First-principles data

- CsI₂F (P4/mmm): r2SCAN+rVV10 volume per atom 37.1 Å^3/atom
- ordered CuSnAsP₀.₅Sb₀.₅ (P1): GGA-PBEsol volume per atom 24.0 Å^3/atom
- Ca₃Hf₂SnN₆ (calcium hafnium tin nitride) (C2/m): r²SCAN volume per atom 13.1 Å^3/atom
- Y-Ni-Sn compound Y₃NiSn₅ (P6̄2m): r2SCAN+rVV10 volume per atom 24.1 Å^3/atom
- Ta-Nb-Ru compound Ta₂Nb₂Ru (I4/mmm): r2SCAN+rVV10 volume per atom 16.8 Å^3/atom
- ZnCdSn2O6 (R32): r²SCAN volume per atom 11.9 Å^3/atom
- ordered Hf₀.₇₅Ti₀.₂₅TaCr (P2/m): r²SCAN volume per atom 16.6 Å^3/atom
- La2GaAl5 (Amm2): HSE12s volume per atom 22.2 Å^3/atom
- ScGaIn6Al2N10 (C2): r²SCAN volume per atom 13.9 Å^3/atom
- Sc-Ru-Sn compound Sc₆Ru₅Sn (Immm): r²SCAN volume per atom 17.2 Å^3/atom
- HfVN₂ (hafnium vanadium nitride) (P4/mmm): r²SCAN volume per atom 10.3 Å^3/atom
- AgZnInS₃ (silver zinc indium sulfide) (P1): DFT-LDA volume per atom 21.5 Å^3/atom
- InGa₂Al₃SbP₅ (R3): r²SCAN volume per atom 22.5 Å^3/atom
- LaBiIn2O6 (Pmn21): r²SCAN volume per atom 13.9 Å^3/atom
- HgMg₂Te₂Se (P3m1): GGA-PBEsol volume per atom 31.6 Å^3/atom
- Pt₃Ge (platinum germanide) (C2/m): PET-OMat-S (machine-learned potential) volume per atom 15.7 Å^3/atom
- Y₃CoTe (yttrium cobalt telluride) (P2₁/m): HSE volume per atom 25.9 Å^3/atom
- SrMgZnGe₂ (strontium magnesium zinc germanide) (I4̄m2): PET-MAD-S 1.6 (machine-learned potential) volume per atom 21.7 Å^3/atom
- ordered Rb₃.₅K₀.₅HClBr₂ (Cm): r²SCAN volume per atom 36.5 Å^3/atom
- ordered Cs₀.₅Rb₀.₅CdP (C2/m): PET-OMat-S (machine-learned potential) volume per atom 32.5 Å^3/atom
- SrBe₂N₂ (strontium beryllium nitride) (I4/mcm): SevenNet-0 (machine-learned potential) volume per atom 12.1 Å^3/atom; vs observed: volume 11.93 Å³/atom (diffraction)
- α-RbN₃: r²SCAN volume per atom 18.6 Å^3/atom
- V-Rh-Ga compound V₂RhGa (I4/mmm): PET-OMat-S (machine-learned potential) volume per atom 13.7 Å^3/atom
- ordered WTe₁.₅Se₁.₅ (P1̄): r2SCAN+rVV10 volume per atom 23.5 Å^3/atom
- LaRuFeP₂ (lanthanum ruthenium iron phosphide) (I4̄m2): MACE-MPA-0 (machine-learned potential) volume per atom 16.7 Å^3/atom
- CuHg₂AlSe₄ (copper mercury aluminum selenide) (Pmn2₁): r²SCAN volume per atom 25.3 Å^3/atom
- Cu2GeSSe2 (Cm): GGA-PBEsol volume per atom 20.2 Å^3/atom
- Yb-Au compound YbAu₂ (I4/mmm): PET-OMat-S (machine-learned potential) volume per atom 20.3 Å^3/atom; vs observed: volume 19.54 Å³/atom (diffraction)
- Zr₂VN₂ (zirconium vanadium nitride) (C2/m): GGA-PBEsol volume per atom 12.7 Å^3/atom
- Co2CdSi (Cmmm): r2SCAN+rVV10 volume per atom 12.2 Å^3/atom
- Hf₂CrN₃ (hafnium chromium nitride) (I4/mmm): r²SCAN volume per atom 11.0 Å^3/atom
- C40 TaSi2 (P6422): SCAN volume per atom 14.3 Å^3/atom; vs observed: volume 14.47 Å³/atom (diffraction)